Task: estimate the hybrid DFT (HSE06) result for YScAlN$_{3}$ (P3m1).
Answer: calculated lowest direct band-gap energy E$_{dir}$ 2.583 eV

Task: estimate the SCAN result for a (0001) slab of hexagonal Na$_{3}$Sb (P6$_{3}$/mmc) (19.1 Å film).
Answer: calculated lowest direct band-gap energy E$_{dir}$ 0.957 eV
Experiment gives Na3Sb (hexagonal, Na3As type, P63/mmc) a band gap of 1.1 eV (n-type).

Task: estimate the GLLB-SC result for a (11$\bar{2}$0) slab of CdZnSe$_{2}$ (R3m) (4.1 Å film).
Answer: calculated lowest direct band-gap energy E$_{dir}$ 3.711 eV
Experimentally, bulk CdZnSe2 (alloy, F-43m) has a band gap of 2.1 eV (experimental value quoted from Adachi's 2009 compilation).

Q: What does PBE+D3 give for a free-standing 2D crystal of 4H-SnS$_{2}$ (2 layers)?
A: The calculated lowest direct band-gap energy E$_{dir}$ is 1.686 eV.
Measurements on bulk SnS2 (CdI2 type, P-3m1) find a smallest direct gap of 2.88 eV (single crystal, forbidden direct transitions, optical absorption).

Q: What does HSE06@PBE give for LaYO3 (P3m1)?
A: The calculated lowest direct band-gap energy E$_{dir}$ is 6.225 eV.

Q: What does DFT (LDA) give for a free-standing 2D crystal of Bi$_{2}$InSbTe$_{6}$ (Pm) (1 layer)?
A: The calculated lowest direct band-gap energy E$_{dir}$ is 0.871 eV.

Q: What does hybrid DFT (HSE06) give for a (001)-cut slab of NaAsF$_{6}$ (about 8 Å thick (on the ordered crystal's own axes), with H for the outermost F)?
A: The calculated lowest direct band-gap energy E$_{dir}$ is 7.668 eV.

Task: estimate the rev-vdW-DF2 result for a sheet of PbFI (P4/nmm) (1 layer).
Answer: calculated lowest direct band-gap energy E$_{dir}$ 2.700 eV

Task: estimate the HSE06@PBE result for Ge$_{2}$SSe (Pmc2$_{1}$).
Answer: calculated lowest direct band-gap energy E$_{dir}$ 1.719 eV
Measurements on Ge2SSe (alloy, Pnma) find a smallest direct gap of 1.38 eV (polarised absorption and photoreflectance).

Q: What does DFT (r2SCAN) give for GeSiN$_{2}$O (P2$_{1}$)?
A: The calculated lowest direct band-gap energy E$_{dir}$ is 4.437 eV.

Q: What does r2SCAN+D3(BJ) give for BiSbSe$_{2}$Te (R3m)?
A: The calculated lowest direct band-gap energy E$_{dir}$ is 0.789 eV.
As measured, BiSbSe2Te (alloy, R-3m) has a band gap of 0.26 eV (5 K, onset of infrared transmittance).

Task: estimate the HSE06@PBE result for a (100) slab of Li$_{2}$HfO$_{3}$ (C2/m) (14.0 Å film).
Answer: calculated lowest direct band-gap energy E$_{dir}$ 6.373 eV